Simulation summary

With SCAN, we obtain for monoclinic AsPdPt2Te (P21/m, monoclinic) a theoretical band gap of 0.00 eV.
Calculations on hexagonal CaHMnP (P63mc, hexagonal) (at the lattice parameters of CaCdPH) with AM05 yield a density of states within about 0.2 eV of the Fermi level of 0.422 states/eV per atom, a spin polarisation near the Fermi level of -43.22 % and a largest spin moment on one atom of 3.218 μB.
With r2SCAN, we obtain for BaLuP2O8 (P-3m1) (at 4 GPa) a volume of 14.9 Å³/atom.
With PBEsol, we obtain for tetragonal Bi2Cr2Ra (I4/mmm, tetragonal) (ε_biax = +2% in the (110) plane, all other strains zero) a theoretical band gap of 0.00 eV.
Calculations on monoclinic ReSSe (Cm, monoclinic) with optB88-vdW (remark: doubtful: it includes the strain energy of another functional's geometry) yield a formation energy of -0.39 eV/atom.
Calculations on orthorhombic GeHf2Si2W (Cmmm, orthorhombic) with PBEsol (remark: doubtful: it relaxed to a cell whose proportions differ from the given one's by over 8%) yield a density of states within about 0.2 eV of the Fermi level of 0.543 states/eV per atom.
With EAM (force field), we obtain for Ti5Al11 (P4mm) a volume of 16.6 Å³/atom.
Calculations on tetragonal Al2Cu2Hf2IrPt (P4mm, tetragonal) with PBEsol yield a density of states within about 0.4 eV of the Fermi level of 0.408 states/eV per atom and an energy relative to the P-4m2 order of 89.10 meV/atom.
Measurements on C2N2S3 (Pnma) find a volume of 20.20 Å³/atom (diffraction). With SevenNet-l3i5+D3(BJ) (machine-learned potential), we obtain for C2N2S3 (Pnma) (remark: doubtful: it relaxed to a cell whose proportions differ from the given one's by over 8%) a volume of 18.1 Å³/atom.
Calculations on orthorhombic Hg2KPSe4 (I222, orthorhombic) with MGGAC yield a mean electron effective mass of 0.20 m_e.
Calculations on Ba2Pb4HfO8 (I4/mmm) (at 9 GPa) with PBEsol yield a volume of 17.2 Å³/atom.
Calculations on orthorhombic carbon disulfide (CS2) (Cmce, orthorhombic) (at a pressure of 1 GPa) with HSE06+D3 yield a theoretical band gap of 3.86 eV.